Simulation summary

1. trirutile CuTa2O6: TPSSh (remark: doubtful) calculated E_gap 1.4 eV; vs observed: CuTa2O6 (phase not stated): band gap 2.4 eV
2. GaAl5N5Sb (P3m1, #156): HSE06 (remark: doubtful: it includes the strain energy of another functional's geometry) ΔE_f -1.2 eV per atom
3. Lu2Al3P3S3 (Pmm2): N12 ΔE_f -0.9 eV per atom
4. Co2ScO6 (P-31m, #162): PET-OMat-S (machine-learned potential) elastic constant C44 88.16 GPa, Voigt-Reuss-Hill Poisson ratio ν_VRH 0.306, longitudinal acoustic velocity (polycrystalline average) 7.396 km/s, polycrystalline transverse sound velocity 3.908 km/s, θ_D from the mean sound velocity 601.2 K
5. GaB2As2Sb (Imm2, #44): PET-OMat-S (machine-learned potential) atomic volume 18 Å³/atom
6. ordered InP0.4Sb0.6 (Immm, #71): HSE06 (remark: doubtful: it includes the strain energy of another functional's geometry) ΔE_f 0.0 eV per atom
7. Fe2CrCSn (P4/mmm, #123), (001) biaxial strain, ε = -1%: PBEsol+DMFT max. long-lived d moment (PM state) 0.896 μB, max. d-shell μ_inst 2.085 μB, quasiparticle mass enhancement 2.375
8. ScLi4Sn (F-43m, #216): SevenNet-0 (machine-learned potential) (remark: without LO-TO splitting) ω_max(Γ) 352 cm-1
9. Ba2BiTaO6 (C2/m, #12), -1.5% [010] uniaxial strain: GLLB-SC (remark: doubtful) hole conductivity effective mass (directional harmonic mean) 0.464 m0
10. ordered Mg0.5Zn0.5S (Pmc21, #26), -3.6% axial strain along [010] at fixed cross-section: r²SCAN hole conductivity effective mass (directional harmonic mean) 0.672 m0, energy relative to the unstrained structure 9.525 meV/atom, tension-positive uniaxial stress -3.943 GPa
11. BaPb2 (Pnma, #62): HSE06 atomic volume 39 Å³/atom
12. C14H12O8S4 (P-1, #2), +3.6% axial strain along [100] at fixed cross-section: M06-2X calculated direct band gap 4.138 eV
13. Pd2AgSn (Pmmm, #47): PET-MAD-S 1.6 (machine-learned potential) Hill-averaged shear modulus G_H 34.44 GPa, VRH-averaged elastic modulus E 93.85 GPa, Voigt-Reuss-Hill Poisson ratio ν_VRH 0.362, longitudinal acoustic velocity (polycrystalline average) 3.846 km/s, polycrystalline transverse sound velocity 1.787 km/s, θ_D from the mean sound velocity 233.4 K
14. NiB2O4 (C2/c), spins up-down-up-down: PBEsol maximum local spin moment 1.582 μB, ΔE with respect to the FM-start solution -0.492 meV per Ni atom
15. MnFe3PtNi3 (Imm2), +1% biaxial strain in the (001) plane: r²SCAN cell length a 3.746 Å, cell parameter along the b axis 3.763 Å, c 13.97 Å, theoretical density 10.01 g/cm^3, mean nearest-neighbour distance 2.528 Å, d_min(Fe–first shell) 2.501 Å
16. Ruddlesden-Popper Sr2TiO4 (I4/mmm), +4.5% uniaxial strain along [110]: PBEsol minimum optical phonon frequency ω_min at the Γ point (imaginary modes negative) -68.62 cm-1, mean clamped-ion dielectric constant 5.041, mean long-wavelength refractive index 2.245; vs observed: unstrained Sr2TiO4 (I4/mmm): electronic permittivity 4.5 (powder, infrared reflectivity fit)
17. ScP (P63/mmc), started as NiAs type: r²SCAN ΔE_f -1.6 eV per atom; vs observed: ScP (Fm-3m): formation enthalpy -343 kJ/mol (298 K, Knudsen effusion at 1767-2209 K)
18. LaYRe2CSi2 (Cm, #8): HSE06 ΔE_f -0.7 eV per atom
19. Al4InGaN2 (P-6m2, #187): r²SCAN ΔE_f -0.4 eV per atom
20. MnRuSe2 (P-4m2, #115): r²SCAN+rVV10 (remark: doubtful) N(E) within ~0.2 eV of E_F 0.425 states/eV per atom, Fermi velocity averaged over the Fermi surface 4.176 10⁵ m/s, spin polarisation near the Fermi level 17.38 %, maximum local spin moment 3.351 μB
21. HfTiMo2O10 (P-1, #2): PBEsol atomic volume 16 Å³/atom
22. Ba2PdO2F2 (I4/mmm): PBEsol atomic volume 17 Å³/atom; vs observed: volume 17.19 Å³/atom (diffraction)
23. Rh2CoNiAl4 (R-3m, #166), lattice parameters set to Rh2CoPtAl4 values: PBEsol net spin moment 0.1 μ_B/atom
24. IrCoNi2Al4 (I4mm, #107): HSE06 ΔE_f -0.7 eV per atom